Calculated properties

We ran r2SCAN on UIr<sub>3</sub> (space group Pm-3m) and found that its atomic volume is 16.3 Å3/atom. Experimentally, it has a volume of 16.28 Å³/atom (diffraction). We ran r2SCAN on Ga<sub>2</sub>Al<sub>5</sub>P<sub>7</sub> (space group R3m) ([11-20] axis strained uniaxially by -2%) and found that its atomic volume is 20.2 Å3/atom. We ran HSE06 on Y<sub>4</sub>Hf<sub>3</sub> (space group I4/mmm) (biaxially strained by +2% in the (001) plane) and found that its atomic volume is 28.9 Å3/atom. When W<sub>2</sub>MoVTe<sub>8</sub> (space group P3m1) (biaxially strained by -1.5% in the (0001) plane) is calculated with r2SCAN+rVV10, the atomic volume is 25.3 Å3/atom. We ran CHGNet 0.3.0 (machine-learned potential) on Bi<sub>2</sub>RuFeO<sub>6</sub> (space group P4/mmm) and found that its atomic volume is 12.6 Å3/atom. We ran r2SCAN on Cl6Cs2LiSb (space group No. 225) and found that its atomic volume is 29.0 Å3/atom. When Au2Zn3Ga3 (space group R32) is calculated with SG4, the atomic volume is 15.6 Å3/atom. We ran MACE-MPA-0 (machine-learned potential) on Mg3ZnSe3Te (space group Pmm2) and found that its atomic volume is 27.9 Å3/atom. When Hf<sub>4</sub>Fe<sub>3</sub>Pt (space group P4/mmm) is calculated with r2SCAN, the atomic volume is 15.9 Å3/atom. We ran PET-MAD-S 1.6 (machine-learned potential) on Ta<sub>7</sub>Cu<sub>6</sub> (space group R-3m) (biaxially strained by +1% in the (0001) plane) and found that its atomic volume is 15.1 Å3/atom. When Nb<sub>6</sub>GaCo (space group Pm-3) is calculated with r2SCAN, the atomic volume is 16.7 Å3/atom. We ran LDA on Ni<sub>2</sub>Mn (space group P-3m1) (remark: not the ground state) and found that its atomic volume is 10.3 Å3/atom. We ran PBEsol on TiCuB (space group P-3m1) (+1.5% biaxial strain in the (0001) plane) and found that its atomic volume is 11.6 Å3/atom. We ran SevenNet-l3i5 (machine-learned potential) on MoAu (space group Pm-3m) and found that its atomic volume is 17.2 Å3/atom. When Ca2MnZnO2SeS (space group P3m1) is calculated with PBEsol, the atomic volume is 18.0 Å3/atom. We ran r2SCAN on MgIrLi2 (space group P4/mmm) and found that its atomic volume is 14.8 Å3/atom. We ran LDA on MnP-type PdSi (at a pressure of 3 GPa) and found that its atomic volume is 14.1 Å3/atom. In the lab, PdSi (Pnma) at ambient pressure shows a volume of 14.51 Å³/atom (diffraction). We ran PBEsol on LaLuGeN2O2 (space group No. 156) and found that its atomic volume is 16.2 Å3/atom. We ran r2SCAN on FeCu<sub>12</sub>In<sub>3</sub> (space group P4/mmm) ([100] axis strained uniaxially by +4.5%) and found that its atomic volume is 13.4 Å3/atom. When ε-TeI<sub>4</sub> (biaxially strained by +2.4% in the (001) plane) is calculated with SevenNet-0+D3(BJ) (machine-learned potential), the atomic volume is 41.7 Å3/atom. When Zn4NiMnGa2 (space group P4/mmm) is calculated with PBEsol (remark: not the ground state), the atomic volume is 13.7 Å3/atom. When Rh<sub>3</sub>In<sub>4</sub> (space group R-3m) is calculated with LDA, the atomic volume is 17.6 Å3/atom. We ran EAM (force field) on Ta<sub>2</sub>Ni<sub>3</sub>PdAu<sub>2</sub> (space group I2<sub>1</sub>2<sub>1</sub>2<sub>1</sub>) and found that its atomic volume is 14.6 Å3/atom. We ran PBEsol on L21 MnFe<sub>2</sub>Si (biaxially strained by -1% in the (001) plane) and found that its atomic volume is 10.5 Å3/atom. In experiments on unstrained MnFe2Si (Fm-3m), the volume is 10.92 Å³/atom (diffraction). When Zr<sub>2</sub>W<sub>3</sub>TiC<sub>6</sub> (space group P4mm) is calculated with SG4, the atomic volume is 10.9 Å3/atom. When Pb<sub>2</sub>CdHgSe<sub>4</sub> (space group P3m1) is calculated with PBEsol, the atomic volume is 32.8 Å3/atom. When GdNiSn<sub>4</sub>Ge<sub>2</sub> (space group R-3m) is calculated with PBEsol, the atomic volume is 23.0 Å3/atom. When In3PBi2 (space group P4/mmm) is calculated with r2SCAN, the atomic volume is 26.2 Å3/atom. We ran PBEsol on Fe3Co3PdNi5 (space group Pmm2) (at 8 GPa) and found that its atomic volume is 10.7 Å3/atom. We ran PET-OMat-S (machine-learned potential) on CaZrSO<sub>6</sub> (space group P312) and found that its atomic volume is 12.4 Å3/atom. We ran PBEsol on VRe2 (space group Fd-3m) and found that its atomic volume is 15.3 Å3/atom. When CsAlAsH (space group P3m1) is calculated with LDA, the atomic volume is 23.3 Å3/atom.